{"formula": "indium nitride", "case": "(0001) biaxial strain, ε = +1.5%", "xc": "GFN1-xTB (tight binding)", "min. optical phonon freq. at Γ (imag. as negative) [1/cm]": 67.53}
{"formula": "cesium lithium molybdate", "sg": "F4̄3m, No. 216", "xc": "DFT (r2SCAN)", "calculated direct gap E_g,dir [eV]": 5.063, "observed": "optical gap 4.2 eV (single crystal, optical absorption edge)"}
{"formula": "Na₂CoRuO₄", "sg": "C2/m, No. 12", "xc": "hybrid DFT (HSE06)", "maximum local spin moment [μB]": 2.669}
{"formula": "Ag₄Cu₅Sn₂Sb", "sg": "Cm, No. 8", "case": "(001) biaxial strain, ε = -4.5%", "xc": "DFT (r2SCAN)", "electronic DOS in a window of about ±0.4 eV centered on the Fermi energy [states/eV per atom]": 0.280, "strain energy per atom [meV atom⁻¹]": 21.61, "average in-plane stress (tensile positive) [GPa]": -4.664}
{"formula": "PtAgCuAl", "sg": "Pmmm, No. 47", "xc": "DFT-PBEsol", "maximum first-shell Ag–neighbour separation r_max [Å]": 2.815}
{"formula": "sodium arsenide", "sg": "P6₃/mmc, No. 194", "xc": "DFT-PBEsol", "mean atomic volume [Å³ per atom]": 24.6, "observed": "volume 25.17 Å³/atom (diffraction)"}
{"formula": "Li₂MgMnPd₄", "sg": "R3̄m, No. 166", "case": "(0001) biaxial strain, ε = -2.4%", "xc": "DFT-PBE", "magnetic moment [Bohr magnetons per atom]": 0.56}
{"formula": "Cu", "sg": "Fm-3m", "case": "+1.6% biaxial strain in the (001) plane, other dimensions held", "xc": "DFT-PBE", "mean nearest-neighbour distance [Å]": 2.595, "minimum first-shell coordination distance d_min of Cu [Å]": 2.595, "maximum first-shell Cu–neighbour separation r_max [Å]": 2.616}
{"formula": "Ba₂TiSnO₆", "sg": "P4/mmm, No. 123", "case": "at a pressure of 10 GPa", "xc": "rigid-ion Morse (force field)", "mean atomic volume [Å³ per atom]": 12.7}
{"formula": "rocksalt cerium monoxide", "case": "(111) biaxial strain, ε = -1.5%", "xc": "PBE+SOC", "calculated band-gap energy [eV]": 0.00}
{"formula": "Fe", "sg": "I4/mmm", "case": "+3.38% shear strain between [110] and [001]", "xc": "MEAM (force field)", "strain energy per atom [meV atom⁻¹]": 3.139, "shear stress τ [GPa]": 2.552}
{"formula": "Mg₂CdZnS₄", "sg": "Cm, No. 8", "xc": "DFT-PBE", "average nearest-neighbor distance at the 4-coordinate S site [Å]": 2.467}